DFT results

compound, symmetry, system, theory, volume [Å3/atom], experimental value
MgZnO2, P-6m2, -, WC, 11.2, -
monoclinic GST (Ge2Sb2Te5), Cm, -, DFT (r2SCAN), 31.8, -
antiperovskite Ca3PbO, Pm-3m, -, MACE-MPA-0 (machine-learned potential), 23.6, volume = 22.77 Å³/atom (diffraction)
orthorhombic Ti2HfVSi8, C222, -, rev-vdW-DF2, 14.3, -
LuCoGa5, P4/mmm, -2% uniaxial strain along [001], DFT (r2SCAN), 16.2, -
tetragonal bismuth oxyselenide (Bi2O2Se), I4/mmm, uniaxially strained by -0.8% along [001], PBE+D3(BJ), 18.3, unstrained Bi2O2Se (I4/mmm): volume = 18.49 Å³/atom (diffraction)
IrAsF, P3m1, at 2 GPa, vdW-DF-cx, 15.5, -
hexagonal Zr3In2Ga3, P-6m2, -, DFT (PBE), 21.2, -
Fe2PtPd, Cmcm, -, SevenNet-0 (machine-learned potential), 13.8, -
CaPbSn2O6, Pmm2, -, SevenNet-l3i5 (machine-learned potential), 14.0, -
monoclinic Ge5Si3, Cm, (001) plane strained biaxially by +1%, DFT (PBEsol), 22.1, -
monoclinic chromium(II) iodide (CrI2), P21, (010) plane strained biaxially by +4.5%, r2SCAN+D3(BJ), 35.4, unstrained CrI2 (Cmc21): volume = 33.43 Å³/atom (diffraction)